Computed values

PBEsol predicts that WC-type MoP (at 4 GPa) has a D(E) averaged from about 0.2 eV below to about 0.2 eV above EF of 0.371 states/eV per atom, an avg. Fermi velocity vF of 6.467 10⁵ m/s, a Drude plasma energy ħω_p averaged over directions of 5.649 eV, an unscreened plasma energy in the basal plane of 5.342 eV, an intraband plasma frequency ωp (E ∥ c) of 6.216 eV and a mean ρ0 × λ over crystal directions of 10.94 10⁻¹⁶ Ω m².
As measured, ScAl3 (Pm-3m) has a shear modulus of 68 GPa (L1_2, 298 K) and a Young's modulus of 166 GPa (295 K). PBEsol predicts that L12 ScAl3 has a D(E) averaged from about 0.2 eV below to about 0.2 eV above EF of 0.313 states/eV per atom, an avg. Fermi velocity vF of 7.582 10⁵ m/s, a polycrystalline shear modulus in the Voigt-Reuss-Hill approximation of 73.79 GPa, a VRH-averaged elastic modulus E of 174.7 GPa, an elastic tensor component C11 of 186.0 GPa and an elastic tensor component C12 of 44.90 GPa.
LDA gives NbWMo2 in Cmmm a D(E) averaged from about 0.2 eV below to about 0.2 eV above EF of 0.451 states/eV per atom, an avg. Fermi velocity vF of 7.268 10⁵ m/s, a Drude plasma energy ħω_p averaged over directions of 7.342 eV and a mean ρ0 × λ over crystal directions of 8.347 10⁻¹⁶ Ω m².
PBEsol gives AgIn3 in P-3m1 a D(E) averaged from about 0.2 eV below to about 0.2 eV above EF of 0.443 states/eV per atom, an avg. Fermi velocity vF of 10.38 10⁵ m/s, a Drude plasma energy ħω_p averaged over directions of 8.930 eV, an unscreened plasma energy in the basal plane of 8.892 eV, an intraband plasma frequency ωp (E ∥ c) of 9.006 eV and a mean ρ0 × λ over crystal directions of 8.382 10⁻¹⁶ Ω m².
optB88-vdW predicts that Ba2N in R-3m (+3% equibiaxial strain in (0001)) has a D(E) averaged from about 0.2 eV below to about 0.2 eV above EF of 0.537 states/eV per atom, an avg. Fermi velocity vF of 3.097 10⁵ m/s and a mean in-plane stress σ∥ (positive = tensile) of 2.030 GPa.
r2SCAN predicts that TiW2 in I4/mmm has a D(E) averaged from about 0.2 eV below to about 0.2 eV above EF of 0.934 states/eV per atom, an avg. Fermi velocity vF of 4.404 10⁵ m/s, a polycrystalline shear modulus in the Voigt-Reuss-Hill approximation of 47.57 GPa, a VRH-averaged elastic modulus E of 133.2 GPa, an elastic tensor component C11 of 341.9 GPa and an elastic tensor component C12 of 166.0 GPa.
LAK predicts that Pt3In in Pm-3m (same cell size and shape as Ag3In) has a D(E) averaged from about 0.2 eV below to about 0.2 eV above EF of 0.971 states/eV per atom and an avg. Fermi velocity vF of 3.239 10⁵ m/s.
revPBE gives NbWCN in P3m1 a D(E) averaged from about 0.2 eV below to about 0.2 eV above EF of 0.260 states/eV per atom and an avg. Fermi velocity vF of 3.791 10⁵ m/s.
PBEsol gives CsCl-type RuSi in Pm-3m a D(E) averaged from about 0.2 eV below to about 0.2 eV above EF of 0.120 states/eV per atom, a Drude plasma energy ħω_p averaged over directions of 5.753 eV and a mean ρ0 × λ over crystal directions of 16.95 10⁻¹⁶ Ω m².
r2SCAN predicts that AlHfC2 in P-6m2 has a D(E) averaged from about 0.2 eV below to about 0.2 eV above EF of 0.610 states/eV per atom and an avg. Fermi velocity vF of 4.127 10⁵ m/s.
In experiments on unstrained TaC (Fm-3m), the plasma energy is 7.9 eV (fit to optical phase data). LDA gives B1 TaC (+0.8% equibiaxial strain in (001)) a D(E) averaged from about 0.2 eV below to about 0.2 eV above EF of 0.317 states/eV per atom, an avg. Fermi velocity vF of 9.506 10⁵ m/s, a Drude plasma energy ħω_p averaged over directions of 8.249 eV, an unscreened plasma energy in the basal plane of 8.248 eV, an intraband plasma frequency ωp (E ∥ c) of 8.252 eV and a mean ρ0 × λ over crystal directions of 6.946 10⁻¹⁶ Ω m².
LDA gives RuO2 in P42/mnm (+1% axial strain along [001] at fixed cross-section) a D(E) averaged from about 0.2 eV below to about 0.2 eV above EF of 0.558 states/eV per atom, an elastic strain energy of 1.645 meV per atom and a uniaxial tensile stress (negative in compression) of 6.115 GPa.
r2SCAN gives W3Ta in P42/mmc (same cell size and shape as W3Mo) a D(E) averaged from about 0.2 eV below to about 0.2 eV above EF of 0.585 states/eV per atom.
PBEsol predicts that B2 MgRh has a D(E) averaged from about 0.2 eV below to about 0.2 eV above EF of 0.622 states/eV per atom, an avg. Fermi velocity vF of 6.001 10⁵ m/s, a Drude plasma energy ħω_p averaged over directions of 6.992 eV and a mean ρ0 × λ over crystal directions of 7.743 10⁻¹⁶ Ω m².
RPBE gives BaAlGa in P-6m2 a D(E) averaged from about 0.2 eV below to about 0.2 eV above EF of 0.674 states/eV per atom and an avg. Fermi velocity vF of 2.889 10⁵ m/s.
PBE gives NiCuAl3 in P3m1 a D(E) averaged from about 0.2 eV below to about 0.2 eV above EF of 0.203 states/eV per atom.
PBEsol gives rock-salt ZrC (+3% equibiaxial strain in (001), other strain components zero) a D(E) averaged from about 0.2 eV below to about 0.2 eV above EF of 0.156 states/eV per atom, an avg. Fermi velocity vF of 5.448 10⁵ m/s, a Drude plasma energy ħω_p averaged over directions of 3.171 eV, an unscreened plasma energy in the basal plane of 3.200 eV, an intraband plasma frequency ωp (E ∥ c) of 3.112 eV and a mean ρ0 × λ over crystal directions of 30.82 10⁻¹⁶ Ω m².
MS2 gives AuBiIn in F-43m a D(E) averaged from about 0.2 eV below to about 0.2 eV above EF of 0.601 states/eV per atom and an avg. Fermi velocity vF of 8.054 10⁵ m/s.
optB88-vdW predicts that LaCu2 in P6/mmm has a D(E) averaged from about 0.2 eV below to about 0.2 eV above EF of 0.621 states/eV per atom and an avg. Fermi velocity vF of 5.396 10⁵ m/s.
PBE gives CsCl-type RuGa a D(E) averaged from about 0.2 eV below to about 0.2 eV above EF of 0.945 states/eV per atom, an avg. Fermi velocity vF of 4.589 10⁵ m/s, a polycrystalline shear modulus in the Voigt-Reuss-Hill approximation of 91.67 GPa, a VRH-averaged elastic modulus E of 239.2 GPa, an elastic tensor component C11 of 297.6 GPa and an elastic tensor component C12 of 156.9 GPa.
LDA predicts that TiTaGe2 in P4/mmm has a D(E) averaged from about 0.2 eV below to about 0.2 eV above EF of 0.598 states/eV per atom, an avg. Fermi velocity vF of 4.030 10⁵ m/s, a Drude plasma energy ħω_p averaged over directions of 4.285 eV, an unscreened plasma energy in the basal plane of 4.189 eV, an intraband plasma frequency ωp (E ∥ c) of 4.471 eV and a mean ρ0 × λ over crystal directions of 12.57 10⁻¹⁶ Ω m².
optB88-vdW gives γ-CuTi-type ZrAg a D(E) averaged from about 0.2 eV below to about 0.2 eV above EF of 0.572 states/eV per atom and an avg. Fermi velocity vF of 4.957 10⁵ m/s.
PBE+D3(BJ) gives NaGe3 in Pm-3m (remark: doubtful) a D(E) averaged from about 0.2 eV below to about 0.2 eV above EF of 0.377 states/eV per atom and an avg. Fermi velocity vF of 7.360 10⁵ m/s.
PBEsol predicts that white tin (Sn) (+1% equibiaxial strain in (001)) has a D(E) averaged from about 0.2 eV below to about 0.2 eV above EF of 0.476 states/eV per atom, an avg. Fermi velocity vF of 12.80 10⁵ m/s, a Drude plasma energy ħω_p averaged over directions of 9.172 eV, an unscreened plasma energy in the basal plane of 9.489 eV, an intraband plasma frequency ωp (E ∥ c) of 8.502 eV and a mean ρ0 × λ over crystal directions of 8.165 10⁻¹⁶ Ω m².